At the DD-r2SCANH with spin-orbit coupling level, chalcopyrite copper gallium sulfide (with r2SCAN cell and atomic positions) shows a theoretical E_gap of 2.23 eV. Experimentally, it has a band gap of 2.4 eV (chalcopyrite).
According to r2SCANh, K2CrO4 [Pnma] (remark: of the electrons alone, at long wavelengths) has a real part of the refractive index of 1.62 and a birefringence Δn of 0.0183. As measured, it has a refractive index of 1.74 (orthorhombic, at 589 nm, 298 K, anisotropic crystal).
According to HSE06, corrected for spin-orbit coupling, thorium oxysulfide [P4/nmm, No. 129] has a theoretical E_g^dir of 1.85 eV. Experiment gives it a band gap of 2.22 eV (single crystal, single-crystal optical absorption).
At the PBEsol, harmonic, on the crystal relaxed again in that level, 1T-tin disulfide shows a highest vibrational frequency at Γ including longitudinal-transverse optical splitting of 351 cm-1.
According to B3LYP, β-strontium cyanamide has a theoretical E_gap of 4.62 eV.
At the r2SCANh level, antifluorite diberyllium boride [Fm-3m, No. 225] shows an atomic volume of 7.9 A^3/atom. When it is measured, the volume is 8.49 Å³/atom (diffraction).
According to HSE06 hybrid DFT, CsTmZnTe3 [Cmcm, No. 63] (remark: 4f levels left out) has a theoretical E_g^dir of 2.16 eV.
At the HSE06 hybrid DFT level, Pd2HfGa [Fm-3m] shows an atomic volume of 16.3 A^3/atom.
At the revPBE+D3 level, marshite (copper(I) iodide) shows a single-crystal elastic constant C33 of 58.2 GPa, a single-crystal elastic constant C44 of 20.2 GPa and a single-crystal elastic constant C66 of 20.2 GPa. As measured, it has a C44 of 18.2 GPa (sphalerite).
At the BLYP level, NaCl-type rubidium bromide shows a shear modulus (isotropic average) of 6.00 GPa, a Young's modulus (isotropic average) of 15.1 GPa, an effective isotropic Poisson ratio of 0.258, a single-crystal elastic constant C11 of 22.9 GPa, a single-crystal elastic constant C12 of 4.1 GPa and a single-crystal elastic constant C13 of 4.1 GPa. Experiment gives it a shear modulus of 6.46 GPa (rock salt, single crystal, 300 K, Hill average of measured single-crystal constants, ultrasonic pulse), a Young's modulus of 17 GPa (polycrystal, 298 K), a Poisson's ratio of 0.296 (298 K, adiabatic, Hill average of single-crystal elastic constants, ultrasonic), a C11 of 31.52 GPa (cubic, single crystal, 300 K) and a C12 of 4.672 GPa (300 K).
According to LAK, Pd2ZrIn [Fm-3m] has a heat of formation of -0.65 eV/atom.
At the RPBE level, yttrium orthoaluminate [Pnma, No. 62] (remark: of the electrons alone, at long wavelengths) shows a real part of the refractive index of 2.03 and a birefringence Δn of 0.0352. In experiments on YAlO3 (Pnma), the refractive index is 1.95 (single crystal, at 370 nm, Ce-activated) and the size of the birefringence is 0.017 (single crystal, at 589 nm).
At the PBE+U level, Pb4FeSb6S14 [P2_1/c, No. 14] (remark: it relaxed far from the starting structure) shows a shear modulus (isotropic average) of 11.0 GPa, a Young's modulus (isotropic average) of 28.6 GPa, an effective isotropic Poisson ratio of 0.300, a single-crystal elastic constant C11 of 44.6 GPa, a single-crystal elastic constant C12 of 15.3 GPa and a single-crystal elastic constant C13 of 21.7 GPa.
According to vdW-DF-cx, KYbSiS4 [P2_1, No. 4] has a spin moment at the Yb site of 0.54 Bohr magnetons.
According to optB86b-vdW, Zr2Co [I4/mcm, No. 140] has a magnetization M of 0.00 μB/atom.
According to PBE+D3, yttrium hexaboride [Pm-3m, No. 221] has a single-crystal elastic constant C33 of 478 GPa, a single-crystal elastic constant C44 of 34.4 GPa and a single-crystal elastic constant C66 of 34.4 GPa.
At the r2SCANh level, SrCd2Sb2 [P-3m1, No. 164] (using the r2SCAN-rVV10 relaxed structure) shows a theoretical E_gap of 0.80 eV.
According to LC-ωPBE, monoclinic Sr2CaWO6 (with r2SCAN cell and atomic positions) has a theoretical E_g^dir of 10.21 eV. In the lab, Sr2CaWO6 (P21/c) shows a band gap of 3.51 eV (double perovskite, powder, optical gap quoted from earlier work).
At the PBE0 level, cubic cesium silver bismuth bromide (remark: the highest polar mode's) shows a TO phonon frequency at Γ of 129 cm-1.
According to rev-vdW-DF2, orthorhombic I [Cmce] has an atomic volume of 40.2 A^3/atom. When it is measured, the volume is 42.63 Å³/atom (diffraction).
At the DFT (PBE) level, SiP2O7 [Pa-3] shows a heat of formation of -2.24 eV/atom.
According to DFT-LDA, hexagonal close-packed magnesium (remark: without LO-TO splitting) has a highest optical phonon frequency at Γ of 258 cm-1. In experiments on Mg (P63/mmc), the highest zone-centre phonon is 7.23 THz (hcp, 290 K, Γ3+ mode, from force-constant fit to measured phonon data).
According to HSE06 hybrid DFT, orthorhombic GeS2 [Fdd2] (remark: it relaxed far from the starting structure) has a theoretical E_g^dir of 3.60 eV.
According to vdW-DF2, BeI2 [I41/acd] has an a of 12.615 Å and a c-axis length of 21.804 Å. In the lab, it shows a = 12.19, c = 21.325 Å (diffraction).